H10K4Li2Y3 (No. 107) / DFT (PBE) / net magnetization 0.00 μB per atom
CoEuGe3 (No. 107) / DFT (PBE) / largest atomic magnetic moment 6.65 μB / μ_0M_s 0.00 T / unsigned degree of spin polarisation at E_F 0.0 % / energy by which FM order is favored over the best competing order -11 meV per magnetic atom
Rh2VGa (Fm-3m) / DFT (r2SCAN) / D_calc 9.88 g/cc / energy relative to competing phases 38 meV atom⁻¹ / energy of cohesion 5.18 eV atom⁻¹ / DOS at E_F 0.80 per eV per atom
PtGeTe (Pca21) / DFT (r2SCAN) / net magnetization 0.00 μB per atom
KS2Sb (No. 9) / HSE06+D3 / computed smallest direct gap 2.32 eV / D_calc 3.58 g/cc / energy relative to competing phases 31 meV atom⁻¹; vs experiment: KS2Sb (C2/c): band gap 1.67 eV (polycrystal, 300 K, database entry flagged as not calculated); KS2Sb (monoclinic, C2/c): density 3.26 g/cm³ (X-ray density)
Gd2Pt2Zn (No. 65) / DFT (r2SCAN) / mean atomic volume 22.3 Å^3/atom
NiPt2Si2Sr (No. 65) / DFT (r2SCAN) / mean atomic volume 16.4 Å^3/atom
LiNdSb2 (No. 129) / r²SCAN+rVV10 / D_calc 6.42 g/cc / energy relative to competing phases -26 meV atom⁻¹ / DOS at E_F 0.20 per eV per atom